Simulation summary

1. Mg1 S7 Se1 Zn7 in P3m1, No. 156: HSE06 hybrid DFT calculated min. direct gap 2.946 eV
2. Cu1 O3 Ta1 in C2/m, No. 12: M06-SX calculated min. direct gap 3.519 eV [experimental value: Cu1 O3 Ta1 (R-3c): band gap = 2.23 eV (powder, diffuse reflectance)]
3. MgAl2Se4 in R-3m: HSE06+D3(BJ) calculated min. direct gap 2.021 eV
4. GeO2 (germanium dioxide) in Ama2, No. 40: HSE06 hybrid DFT calculated min. direct gap 5.774 eV [experimental value: GeO2 (rutile, P42/mnm): band gap = 4.68 eV (10 K, optical absorption)]
5. S7 Se1 Sn3 Zr1 in R3m, No. 160, in the TiSn3S7Se lattice: HSE06 hybrid DFT calculated min. direct gap 1.363 eV
6. Sc2InYN4 in C2/m: r2SCAN meta-GGA calculated min. direct gap 1.631 eV
7. Al1 Be1 Ga1 Se4 in I-4, No. 82, ε_biax = +1.6% in the (001) plane, all other strains zero: DFT-LDA calculated min. direct gap 1.462 eV
8. Al4 As3 In1 N1 P1 in Cm, No. 8, in the Al4GaNPAs3 lattice: HSE06 hybrid DFT calculated min. direct gap 1.656 eV